Calculated properties

Ba1 Ca2 Mg1 O8 Si2 (P-3, trigonal) by HSE06 hybrid DFT → mean atomic volume 12.5 Å³/atom; vs experiment: volume 12.38 Å³/atom (diffraction)
Co2 Fe3 (P4/mmm, tetragonal) by MACE-MPA-0 (machine-learned potential) → mean atomic volume 11.7 Å³/atom
Mo3 W1 Zr6 (Amm2, orthorhombic) by PET-MAD-S 1.6 (machine-learned potential) → mean atomic volume 19.9 Å³/atom
Ti3S2SeTe3 (R3) by rev-vdW-DF2 → mean atomic volume 23.4 Å³/atom
Al1 Ir1 Ni1 Zr1 (F-43m, cubic) by PET-OMat-S (machine-learned potential) → mean atomic volume 15.4 Å³/atom
NaBC (P-6m2) by HSE06 hybrid DFT → mean atomic volume 9.5 Å³/atom
Ba3 Ca1 Se2 Te2 (Cmmm, orthorhombic) by GGA-PBEsol → mean atomic volume 36.3 Å³/atom
Ge1 Se12 Sn5 (C2, monoclinic) by GGA-PBEsol → mean atomic volume 33.0 Å³/atom